First-principles data

Formula	Space group	Method	Result	measured
tetragonal KTaN₂	I-42d, No. 122	hybrid DFT (HSE06)	computed band-gap energy 3.68 eV	KTaN2 (Pbca): band gap = 2.5 eV (powder, diffuse reflectance)
orthorhombic LaRhO₃	Cmcm, No. 63	DFT (r2SCAN)	La 5d orbital occupancy per atom 1.2; VBM-referenced center of mass of the occupied La 5d partial DOS -4.56 eV; La 4f orbital occupancy per atom 0.2; VBM-referenced center of mass of the occupied La 4f partial DOS -3.29 eV; Rh 4d orbital occupancy per atom 7.3; VBM-referenced center of mass of the occupied Rh 4d partial DOS -2.99 eV	-